CuAu-ordered Ga₂PAs, +2.25% biaxial strain in the (001) plane by PBEsol => volume 21.8 Å³ per atom
body-centered cubic Ba by revPBE => volume 67.4 Å³ per atom; vs experimental value: volume = 63.44 Å³/atom (300 K, diffraction)